How well do first-principles methods describe CeCr2B6 (Immm)?

Volume
- calculated, GGA-PBE: 9.27 Å³/atom
- calculated, r²SCAN: 9.2 Å³/atom
- expt.: 9.40 Å³/atom (diffraction)